{"formula": "(110)-oriented Hf2Ti3CN4 surface", "sg": "I4mm", "case": "8.7 Å thick", "xc": "HSE06", "calculated energy gap [eV]": 0.00}
{"formula": "La3Al2Sn2", "sg": "Immm", "xc": "HSEsol", "calculated energy gap [eV]": 0.00}
{"formula": "ordered NbTe1.5Se1.5", "sg": "Pm", "xc": "HSE06+D3(BJ)", "calculated energy gap [eV]": 0.00}
{"formula": "(100)-oriented Co2PtSi2 surface", "sg": "P4/mbm", "case": "13.2 Å thick", "xc": "r²SCAN", "calculated energy gap [eV]": 0.00}
{"formula": "CsAg3Te2", "sg": "C2/m", "xc": "HSE06", "calculated energy gap [eV]": 2.85}
{"formula": "ordered NaBr0.2I0.8", "sg": "I4/mmm", "xc": "optPBE-vdW", "calculated energy gap [eV]": 3.67}
{"formula": "(11-20)-oriented Mg2Zn3S3Te2 surface", "sg": "R3m", "case": "6.1 Å thick", "xc": "HSEsol", "calculated energy gap [eV]": 3.09}
{"formula": "MgSc3In2", "case": "(110) surface slab, ~8 Å thick, outermost In replaced by Al", "xc": "HSEsol", "calculated energy gap [eV]": 0.00}
{"formula": "(100)-oriented YFe2Ge2 surface", "sg": "I4/mmm", "case": "7.9 Å thick", "xc": "HISS", "calculated energy gap [eV]": 0.00, "lab value": "bulk YFe2Ge2 (I4/mmm): band gap = 0 eV (a metal, no gap)"}
{"formula": "(010)-oriented ZrPdSn surface", "sg": "Pnma", "case": "4.5 Å thick", "xc": "HSE06", "calculated energy gap [eV]": 0.00}
{"formula": "BeCd4Se2S3", "sg": "C2", "xc": "N12-SX", "calculated energy gap [eV]": 2.33}
{"formula": "(100)-oriented LaScP surface", "sg": "I4/mmm", "case": "8.3 Å thick", "xc": "HSE06", "calculated energy gap [eV]": 0.00}